First-principles data

compound & symmetry & case & functional & remark & result & expt. \\
\hline
Bi₂ZnB₂O₇ & Pba2 & - & optB86b-vdW & - & calculated band gap 2.49 eV & Bi2ZnB2O7 (phase not stated): band gap = 3.03 eV \\
RbPb₂Cl₅ & P2₁/c & - & HSE & - & energy of formation -1.47 eV per atom & - \\
LaAuSb₂ & P4/nmm & - & HSE06, corrected for spin-orbit coupling & - & energy of formation -0.90 eV per atom & - \\
rock-salt RbBr & Fm-3m & - & r2SCAN0 & - & elastic constant C33 34.8 GPa; elastic constant C44 4.1 GPa; elastic constant C66 4.1 GPa & C44 = 4.08 GPa (at 4.2 K, on a single crystal) \\
cubic perovskite BaZrO₃ & - & single point on the r2SCAN geometry & G₀W₀@PBE & - & calculated band gap 4.99 eV & band gap = 5.3 eV (cubic perovskite) \\
RuO₂ & Pa3̄ & - & optB88-vdW & - & lattice constant a 4.872 Å & a = 4.859 Å (time-of-flight neutron powder diffraction) \\
A15 Nb₃Al & - & - & vdW-DF3-opt2 & - & lattice constant a 5.165 Å & a = 5.186 Å (Cr3Si type, annealed) \\
Ca₁₀Ge₁₆B₆O₅₁ & Pba2 & - & DFT-LDA & - & energy of formation -2.58 eV per atom & - \\
Na₃Li(SO₄)₂·6H₂O & R3c & - & MS2 & - & bulk modulus 33 GPa & - \\
chalcopyrite CdGeP₂ & I4̄2d & - & PBE+D3 & - & energy of formation -0.09 eV per atom & formation enthalpy = -97.2 kJ/mol \\
NiSO₄ & Cmcm & - & HSE & - & lattice constant a 5.158 Å; lattice constant b 7.897 Å; lattice constant c 6.388 Å & a = 5.155, b = 7.842, c = 6.338 Å (diffraction, on the paper's own axes) \\
zero-dimensional perovskite Cs₄PbBr₆ & - & - & DFT-LDA & - & volume 38.5 Å³ per atom & volume = 42.84 Å³/atom (diffraction) \\
KH₃Se₂O₆ & Pbcn & - & HSE & - & volume 14.2 Å³ per atom & - \\
GaNb4S8 & F-43m & - & r2SCAN-L & - & net moment 0.04 μB per atom & - \\
alpha-Sr3(PO4)2 & R-3m & - & optB88-vdW & - & bulk modulus 95 GPa & bulk modulus = 89.5 GPa (powder, room-temperature synchrotron XRD in multianvil press to 20 GPa) \\
AgAsSe₂ & R3̄m & - & PBE0 & - & energy of formation -0.06 eV per atom & AgAsSe2 (phase not stated): formation enthalpy = -54.4 kJ/mol (298 K, EMF) \\
HoAu₂ & I4/mmm & - & r2SCANh & - & lattice constant a 3.694 Å; lattice constant c 8.946 Å & a = 3.677, c = 8.942 Å (diffraction) \\
full-Heusler Ni₂VSn & - & - & r2SCAN, corrected for spin-orbit coupling & - & energy of formation -0.13 eV per atom & - \\
β-LiGaO₂ & - & - & DFT-LDA & - & elastic constant C33 165 GPa; elastic constant C44 51.4 GPa; elastic constant C66 51.8 GPa & - \\
NdGaO3 & Pnma & - & GGA-PBEsol & the highest of several in any direction & LO phonon at Γ 628 cm⁻¹ & - \\
NaNO₂ & Imm2 & - & optB86b-vdW & - & volume 13.2 Å³ per atom & volume = 13.92 Å³/atom (diffraction) \\
Fe₂As & P4/nmm & - & BLYP & - & spin moment of Fe 2.64 μB & ordered moment = 1.28 μB (for Fe, neutron diffraction) \\
η-TiNi₃ & P6₃/mmc & - & optB88-vdW & - & isotropic shear modulus 96.2 GPa; isotropic Young's modulus 248 GPa; isotropic Poisson's ratio 0.290; elastic constant C11 336 GPa; elastic constant C12 135 GPa; elastic constant C13 117 GPa & - \\
CsCl-type TlBr & Pm-3m & on the r2SCAN+D4 structure & r²SCAN & - & electronic permittivity 5.47 & electronic permittivity = 5.34 (cubic) \\